Simulation summary

- TiPtTe4 (P2/m): rev-vdW-DF2 electronic density of states near the Fermi level (within about 0.2 eV) 0.641 states/eV per atom
- YIrAgAl5 (C2/m), -2% uniaxial strain along [010]: HSE06 hybrid DFT electronic density of states near the Fermi level (within about 0.4 eV) 0.278 states/eV per atom, E_strain 2.924 meV per atom, uniaxial stress (tension positive) -2.788 GPa
- La2Ni4CoSi3 (P-4m2): SevenNet-l3i5 (machine-learned potential) (remark: without LO-TO splitting) top zone-centre optical mode 322 cm-1
- TaRh (P4/nmm): r2SCAN meta-GGA a-axis lattice constant 3.266 Å, c-axis length 6.030 Å, mass density 14.66 g/cm^3, mean nearest-neighbour distance 2.620 Å
- Al2B2P3Sb (P3m1): r2SCAN meta-GGA formation energy per atom -0.1 eV per atom
- BaTaCoO6 (P312), spins parallel: DFT (PBEsol) maximum atom-resolved spin moment 1.232 Bohr magnetons
- C24H15F6O8NS8 (P-1): rVV10 volume per atom 11 Å3/atom
- stannic sulfide (Fd-3m), at 3 GPa: GLLB-SC electron effective mass 0.41 m₀
- C8H8I4 (P21/c), +1% uniaxial strain along [010]: r²SCAN+D3(BJ) a-axis lattice constant 6.827 Å, unit-cell parameter b 13.26 Å, c-axis length 8.569 Å, mass density 3.300 g/cm^3, mean nearest-neighbour distance 1.344 Å, minimum distance from I to its nearest neighbors 2.106 Å
- GdLi2Au3 (P4/mmm): DFT (PBEsol) net magnetic moment μ 1.2 Bohr magnetons per atom
- TiTa2W5 (Pm): MACE-MPA-0 (machine-learned potential) G_VRH 99.22 GPa, VRH Young's modulus 266.2 GPa, polycrystalline Poisson's ratio ν (Hill average) 0.342, polycrystalline longitudinal elastic wave velocity vl 4.979 km/s, aggregate shear-wave velocity VS 2.442 km/s, Debye characteristic temperature from elastic data 320.2 K
- CsYbO2 (R-3m): SCAN+rVV10 (remark: 4f levels left out) reciprocal of the direction-averaged inverse hole effective mass 1.116 m₀
- VAg5 (P2/m): SOGGA electronic density of states near the Fermi level (within about 0.4 eV) 0.649 states/eV per atom, maximum atom-resolved spin moment 2.545 Bohr magnetons
- LaCN2F (Cmcm): r2SCAN meta-GGA G_VRH 42.18 GPa, VRH Young's modulus 111.7 GPa, polycrystalline Poisson's ratio ν (Hill average) 0.324, polycrystalline longitudinal elastic wave velocity vl 5.716 km/s, aggregate shear-wave velocity VS 2.914 km/s
- Hf4Pt3Co (Pm): rMS-RPBEl volume per atom 18 Å3/atom
- CaPt6B2 (P6/mmm), at 3 GPa: rMS-RPBEl electronic density of states near the Fermi level (within about 0.2 eV) 0.294 states/eV per atom
- monoclinic AlNbO4 (C2/m), +1.5% shear strain between [100] and [010]: HSE06 hybrid DFT (remark: doubtful) electron effective mass 1.28 m₀
- TaMo7 (P4/mmm), -2.4% uniaxial strain along [110]: TPSS (remark: doubtful) electronic density of states near the Fermi level (within about 0.2 eV) 0.501 states/eV per atom
- K2BaPtO4 (I-4m2), +2% biaxial strain in the (001) plane: BEEF-vdW R(589 nm) 9.903 %, refractive index at 589 nm 1.738, imaginary refractive index (589 nm) 0.469, refractive index at 193 nm 1.889, imaginary refractive index (193 nm) 1.672
- C14H18Br2N2Pd (P-1), at 4 GPa: rVV10 (remark: doubtful) reciprocal of the direction-averaged inverse hole effective mass 3.899 m₀
- Ga3Al2PSb4 (R3m): DFT (PBEsol) electronic density of states near the Fermi level (within about 0.2 eV) 0.040 states/eV per atom
- TaMo6Cr (Cmmm): HISS electronic density of states near the Fermi level (within about 0.2 eV) 0.460 states/eV per atom
- YAl2BP4 (Imm2): DFT (PBEsol) formation energy per atom -0.2 eV per atom
- ScGeBiTe4, atomically thin sheet: DFT (PBEsol) reciprocal of the direction-averaged inverse hole effective mass 0.373 m₀
- Sr2Sb2O7 (Cmcm): HSE06 hybrid DFT calculated energy gap 0.4 eV; vs measured: Sr2Sb2O7 (Imma): optical gap = 4.3 eV (from a Tauc plot, at an unstated temperature, by diffuse reflectance, on a powder)
- CO2 (P42/mnm), at 1 GPa: r²SCAN+D3(BJ) (remark: doubtful: two programs disagree under rVV10) reciprocal of the direction-averaged inverse hole effective mass 2.690 m₀
- C6H2Br2N2O (P212121), at 4 GPa: r²SCAN+D3(BJ) volume per atom 12 Å3/atom; vs measured: C6H2Br2N2O (P212121) at ambient pressure: volume = 13.87 Å³/atom (200 K, diffraction)
- Zr3SiP (Cmcm): optB86b-vdW (remark: doubtful: it includes the strain energy of another functional's geometry) formation energy per atom -1.0 eV per atom
- CaZnGe (P63/mmc): DFT (PBEsol) electronic density of states near the Fermi level (within about 0.2 eV) 0.201 states/eV per atom, G_VRH 43.11 GPa, VRH Young's modulus 102.5 GPa, C11 152.8 GPa, C12 35.48 GPa, C13 29.13 GPa
- Ta3WTi2C6 (P-3m1), -1% uniaxial strain along [11-20]: vdW-DF3-opt1 volume per atom 11 Å3/atom
- CaPt2ZnSn (P4/nmm): PET-OMat-S (machine-learned potential) bulk modulus B 88 GPa
- SnBr2I2 (C2/c): r²SCAN+D3(BJ) reciprocal of the direction-averaged inverse hole effective mass 2.060 m₀